DFT results

At the rev-vdW-DF2 level, CdHg2ZnTe3S [#8] shows a computed band gap of 0.00 eV. According to DFT-r2SCAN, BaSrLaRuO6 [#146] (remark: not the ground state) has a volume of 15.3 Å³ per atom. At the DFT-PBEsol level, Sc2MgSi2 [#127] shows a formation energy of -0.72 eV per atom. At the r2SCAN+D3(BJ)-ATM level, SrNbNO2 [#99] (+4.5% shear, axes [100] and [001]) (remark: without LO-TO splitting) shows a highest zone-center phonon of 822 cm⁻¹. At the PET-OMAD-S (machine-learned potential) level, ordered Mg0.25Cd0.75Te [#121] shows an elastic constant C44 of 17.11 GPa, a Poisson's ratio (Hill average) of 0.358, a longitudinal speed of sound in a polycrystal of 3.196 km/s, a transverse speed of sound in a polycrystal of 1.502 km/s and an elastic Debye temperature of 155.4 K. At the PET-OMat-S (machine-learned potential) level, Mn2OSe [#122] (remark: not the ground state) shows a bulk modulus of 71 GPa. At the DFT-r2SCAN level, YVN2 [#166] shows a density of 6.254 g/cm³, a mean distance to the nearest neighbour of 2.184 Å, a lattice constant a of 3.150 Å, a lattice constant c of 15.56 Å and a mean distance from the V site to its 6 nearest neighbours of 2.129 Å. At the rev-vdW-DF2 level, hexagonal MoTe2 (-1% [11-20] uniaxial strain) (remark: doubtful: the differences between the cells may be largely numerical noise or rounding) shows a lattice thermal conductivity along the c axis at 300 K of 2.326 W/(m K). In the lab, unstrained MoTe2 (P63/mmc) shows a thermal conductivity of 2.5 W/(m K) (single crystal, along c, 300 K, TDTR). At the HISS level, Sb3GaS4Te2 [#8] shows a volume of 34.2 Å³ per atom. According to DFT-r2SCAN, K2CdThTe4 [#10] has a mean electronic relative permittivity of 6.371 and a long-wavelength refractive index (mean over directions) of 2.524. At the DFT-PBEsol level, SrGa3Si [#107] shows an elastic constant C44 of 49.02 GPa, a Drude plasma energy (mean over directions) of 5.186 eV, a Drude plasma energy (in the basal plane) of 6.087 eV, a Drude plasma energy (along c) of 2.566 eV, a resistivity times mean free path, ρλ (mean over directions) of 18.93 10⁻¹⁶ Ω m² and a resistivity times mean free path, ρλ (in the basal plane) of 14.33 10⁻¹⁶ Ω m². At the r2SCAN+rVV10 level, SrPb2O2F2 [#12] shows a volume of 19.0 Å³ per atom. At the rVV10 level, MgCd2Zn3Te6 [P3m1] shows a formation energy of -0.47 eV per atom. According to DFT-PBEsol, ZnGa3Si4 [#44] (constrained to the ZnGa3Al4 lattice) has a mean distance to the nearest neighbour of 2.603 Å and a mean distance from the Si site to its first shell of neighbours of 2.923 Å. According to DFT-r2SCAN, Be2SSe [I-42d] (+1.6% uniaxial strain along [100]) (remark: without LO-TO splitting) has a highest zone-center phonon of 628 cm⁻¹. At the DFT-r2SCAN level, Ba4PCl5 [#71] shows a volume of 36.1 Å³ per atom. According to PET-MAD-S 1.6 (machine-learned potential), Cs3Rb3H3BrCl2 [Cm] has a bulk modulus of 11 GPa. According to DFT-PBEsol, ordered Ge0.75Sn0.25O2 [#12] has a bulk modulus of 217 GPa. According to DFT-r2SCAN, ZrCu2Ga [#225] (-0.75% [111] uniaxial strain) has a volume of 14.7 Å³ per atom. At the DFT-HSE06 level, β-HgS (+1% [001] uniaxial strain) shows a volume of 26.1 Å³ per atom. As measured, unstrained HgS (F-43m) has a volume of 25.05 Å³/atom (diffraction). At the DFT-PBEsol level, NaKSeS [#156] shows a static dielectric constant of 10.3. According to SevenNet-l3i5+D3(BJ) (machine-learned potential), SbOF [P21] has a volume of 16.5 Å³ per atom. Experiment gives SbOF (Pnma) a volume of 16.62 Å³/atom (diffraction). At the DFT-HSE06 level, LiCuGa2Se4 [#121] shows a lowest optical phonon at the zone centre (negative if imaginary) of 72.17 cm⁻¹. At the SevenNet-0 (machine-learned potential) level, LuScN2 [C2/m] shows a lowest optical phonon at the zone centre (negative if imaginary) of 96.16 cm⁻¹.